First-principles data

Q: What does DFT-r2SCAN give for KFe₄Bi₁₂ [Im3̄]?
A: The formation enthalpy is 0.17 eV/atom.

Task: estimate the r2SCAN+U result for FeTi(BO₃)₂ [P3̄].
Answer: magnetic moment per atom 0.00 μB per atom

Q: What does DFT-r2SCAN give for YNb4N5 [R-3m] (no spin)?
A: The crystallographic density Dx is 7.80 g/cm3, the E_coh is 6.79 eV/atom and the DOS(EF) is 0.09 per eV per atom.

Q: What does DFT-r2SCAN give for LiMgPtP [F4̄3m]?
A: The calculated band gap is 0.00 eV.

Task: estimate the r2SCAN+rVV10 result for V2CCl2 [P-3m1].
Answer: crystallographic density Dx 4.22 g/cm3, energy above the convex hull of competing phases 156 meV/atom, E_coh 5.20 eV/atom and DOS(EF) 0.31 per eV per atom

Task: estimate the r2SCAN+rVV10 result for potassium yttrium carbonate [R3̄].
Answer: modulus of rigidity (G) 21 GPa and Young's modulus E 54 GPa

Task: estimate the the Bethe-Salpeter equation (on r2SCAN's bands) result for Be₂ScF₇ [Pa3̄].
Answer: S1 exciton binding energy (BSE) 3.825 eV, energy of the first non-dark singlet exciton relative to the lowest singlet 287 meV and E(S1) − E(T1) 159.2 meV

Q: What does DFT-HSE06 give for Li6AlSb3 [Imm2]?
A: The calculated band gap is 1.04 eV.

Q: What does DFT-r2SCAN give for LuFeSi [Pnma]?
A: The crystallographic density Dx is 8.56 g/cm3, the energy above the convex hull of competing phases is 32 meV/atom, the E_coh is 5.10 eV/atom and the DOS(EF) is 0.42 per eV per atom.

Task: estimate the r2SCAN+rVV10 result for Sr₂Bi₅O₈Cl₃ [P4/mmm].
Answer: magnetic moment per atom 0.00 μB per atom

Q: What does DFT-r2SCAN give for La₂IrAu [P2₁/m]?
A: The formation enthalpy is -0.89 eV/atom.

Q: What does PBEsol+DMFT at 600 K give for Ra₂FeRuO₆ [P6₃mc]?
A: The magnetic-ion contribution to the states at the poorer edge of that gap is 34 %.

Q: What does a learned potential, on a structure that the potential relaxed and DFT didn't give for Li2Cu2GaSi [P3m1]?
A: The V_MLIP (MLIP-relaxed geometry, not DFT-relaxed) is 12.73 Å³ per atom, the energy of formation ΔEf from a machine-learned interatomic potential at the geometry optimized with that potential rather than DFT is -0.143 eV/atom and the machine-learned force field energy above the hull of competing phases (MLFF-optimised geometry, not optimised by DFT) is 97 meV/atom.

Task: estimate the DFT-r2SCAN result for β-sodium hexahydroaluminate [Fm3̄m].
Answer: magnetic moment per atom 0.00 μB per atom

Q: What does DFT-r2SCAN give for WO₂Cl [Imm2]?
A: The crystallographic density Dx is 5.74 g/cm3, the energy above the convex hull of competing phases is 91 meV/atom and the E_coh is 5.56 eV/atom.

Task: estimate the DFT-HSE06 result for ZnZrN2 [P63mc].
Answer: calculated Eg (direct) 3.71 eV

Q: What does DFT-r2SCAN give for Heusler Ru2MnGa [Fm-3m]?
A: The crystallographic density Dx is 10.26 g/cm3, the energy above the convex hull of competing phases is -73 meV/atom, the E_coh is 5.00 eV/atom and the DOS(EF) is 0.43 per eV per atom.

Q: What does DFT-PBE give for CuZr₄Se₈ [F4̄3m]?
A: The formation enthalpy is -1.23 eV/atom.

Q: What does r2SCAN+D4, harmonic give for Li₂IrH₇ [P4̄2m]?
A: The min. optical phonon freq. at Γ (DFT-r2SCAN, neg. if imag.) is -160 cm-1, the ω_max(Γ) (r2SCAN, no LO-TO splitting) is 2260 cm-1, the lowest r2SCAN vibrational frequency among modes that double the unit cell (negative for an imaginary mode) is -156 cm-1, the r2SCAN most negative phonon frequency (0 if no imaginary modes) is -160 cm-1 and the highest phonon frequency calculated with r2SCAN is 2260 cm-1.

Task: estimate the r2SCAN+rVV10 result for Zn₃Se₃·8H₂O [P2₁].
Answer: cell volume per atom 10.9 Å³ per atom

Q: What does DFT-HSE06 give for Li₂FeO₃ [Fddd]?
A: The cell volume per atom is 8.5 Å³ per atom.

Q: What does DFT-r2SCAN give for Ta₃GaC [Pm3̄m] (no spin)?
A: The crystallographic density Dx is 13.41 g/cm3, the E_coh is 6.94 eV/atom and the DOS(EF) is 1.63 per eV per atom.

Q: What does DFT-PBE give for CaPt₃B [P4mm]?
A: The crystallographic density Dx is 13.19 g/cm3, the E_coh is 5.66 eV/atom and the DOS(EF) is 0.34 per eV per atom.

Task: estimate the DFT-PBE result for GdCo₂Si₂ [I4/mmm].
Answer: bulk modulus B 141 GPa

Task: estimate the DFT-HSE06 result for LuAgSe₂ [P3̄m1].
Answer: calculated Eg (direct) 2.52 eV

Task: estimate the an independent-particle absorption spectrum (r2SCAN+U, shifted to HSE06's gap) result for MnTi(BO3)2 [R-3] (gap: HSE06, wavelength: 589, thickness: 500).
Answer: calculated offset of the absorption edge above Eg 0.04 eV, polarization anisotropy of the absorption onset 0.08 eV, absorption coefficient at 589 nm 0.00 per μm, maximum theoretical power conversion efficiency (PCE) of a solar absorber layer 500 nm thick 1.7 %, index of refraction n for 589 nm light 2.10 and birefringence at 589 nm 0.067

Q: What does DFT-PBE give for Hf₃AuN [Pm3̄m]?
A: The calculated band gap is 0.00 eV.

Task: estimate the r2SCAN+rVV10 result for B₂CN₂ [Pm].
Answer: magnetic moment per atom 0.00 μB per atom

Measurements on PbWO4 (I41/a) find an optical gap of 4.3 eV (exciton peak from polarized reflectivity).
Task: estimate the DFT-HSE06 result for lead(II) tungstate [I4₁/amd].
Answer: calculated band gap 4.67 eV

Task: estimate the r2SCAN+D4 result for tetrasulphur dinitride [P4₂nm].
Answer: cell volume per atom 20.3 Å³ per atom

Task: estimate the DFT-PBE result for NaGd₃F₁₀ [R3].
Answer: cell volume per atom 13.2 Å³ per atom

Q: What does DFT-PBE give for ScV₂B₂O [Cmmm]?
A: The magnetic moment per atom is 0.00 μB per atom.